When HfMn<sub>3</sub>P<sub>2</sub> (#107) (using the HfTi<sub>3</sub>P<sub>2</sub> cell parameters) is calculated with HSE06, the net magnetic moment is 1.9 μB/atom. We ran r2SCAN on CoAg7 (I4/mmm) (on the lattice of CoPd7) and found that its net magnetic moment is 0.2 μB/atom. We ran r2SCAN on Pd<sub>2</sub>Ti<sub>3</sub>Zn (#99) and found that its net magnetic moment is 0.2 μB/atom. When FePt (P4/mmm) is measured, the net moment is 1.7 μB/atom. We ran BEEF-vdW on L10 iron platinum (#123) and found that its net magnetic moment is 1.7 μB/atom. When unstrained GeMn3 (D0_22, I4/mmm) is measured, the saturation moment per atom is 0.23 μB (298 K, composition Mn3.4Ge). When GeMn<sub>3</sub> (#139) (biaxial ε<sub>∥</sub> = +1%, (100) plane) is calculated with PBEsol+SOC (remark: not the ground state), the net magnetic moment is 1.2 μB/atom. As measured, Ni0.75Pd0.25 (alloy, Fm-3m) has a saturation moment per atom of 0.59 μB. When L12 Ni<sub>3</sub>Pd is calculated with TPSS, the net magnetic moment is 0.6 μB/atom. We ran PBEsol+SOC on CsKFeGeTe4 (I222) and found that its net magnetic moment is 0.5 μB/atom. We ran LDA+SOC on titanium monoarsenide (#187) (biaxial ε<sub>∥</sub> = -2%, (0001) plane) and found that its net magnetic moment is 0.2 μB/atom.